According to r2SCAN+SOC, Ga7P3As4 (Imm2) has a calculated widest gap near the Fermi level of 1.385 eV and a calculated gap between filled and empty levels of 1.385 eV.
At the PBEsol0 level, Hg_Cd^0 (next to 3 S and 1 Te) in Cd4HgS3Te2 (Cm) (30-atom simulation cell) shows a calculated widest gap near the Fermi level of 0.898 eV and a calculated gap between filled and empty levels of 0.898 eV.
At the r2SCAN level, orthorhombic barium silicide shows a calculated widest gap near the Fermi level of 1.036 eV and a calculated gap between filled and empty levels of 1.036 eV. Experiment gives it a band gap of 1.3 eV (orthorhombic BaSi2 type, 300 K, indirect).
At the HSE06 level, C_N in r-boron nitride (1 in every 32 substituted) shows a calculated widest gap near the Fermi level of 2.956 eV, a calculated gap between filled and empty levels of 1.944 eV, a net spin moment of the cell of 1 μB and a largest spin moment on one atom of 0.284 μB. In the lab, undoped BN (3-layer polytype, R3m) shows an optical gap of 5.95 eV (8 K, micro-photoluminescence).
According to r2SCAN, W_Zr^0 in BaZrWN4 (P2_1/m) (28-atom simulation cell) has a calculated widest gap near the Fermi level of 1.547 eV and a calculated gap between filled and empty levels of 0.491 eV.
According to HSE06, an atomically thin sheet of AsSeCl has a calculated widest gap near the Fermi level of 2.238 eV and a calculated gap between filled and empty levels of 2.238 eV.
At the HSE06 level, Se_S (site 2 of 3) in beta-lanthanum disulphide (1 in every 32 substituted) shows a calculated widest gap near the Fermi level of 1.159 eV and a calculated gap between filled and empty levels of 1.159 eV.
At the HSE06 level, a neutral P-on-Cd antisite in BaCdP2O7 (P-1) (44-atom cell) shows a calculated widest gap near the Fermi level of 2.961 eV, a calculated gap between filled and empty levels of 2.961 eV, a net spin moment of the cell of 1 μB and a largest spin moment on one atom of 0.258 μB.
At the r2SCANh level, vanadium on the Ru site (site 2 of 3) in Ca2Ru3O8 (P1) (1 in every 6 substituted) shows a calculated widest gap near the Fermi level of 1.165 eV, a calculated gap between filled and empty levels of 1.165 eV, a net spin moment of the cell of 5 μB and a largest spin moment on one atom of 1.309 μB.
According to HSE06, Sn substituting for Sb in Sb2Te3 (Fdd2) (1 in 12) has a calculated widest gap near the Fermi level of 0.306 eV and a calculated gap between filled and empty levels of 0.000 eV. As measured, undoped Sb2Te3 (rhombohedral, R-3m) has a band gap of 0.3 eV.
At the DSH level, LB4 (I4_1cd) shows a calculated widest gap near the Fermi level of 10.19 eV and a calculated gap between filled and empty levels of 10.19 eV. In experiments on Li2B4O7 (I41cd), the optical gap is 7.3 eV (absorption edge).
At the LDA level, Y2H2BrI3 (P3m1) shows a calculated widest gap near the Fermi level of 2.754 eV and a calculated gap between filled and empty levels of 2.754 eV.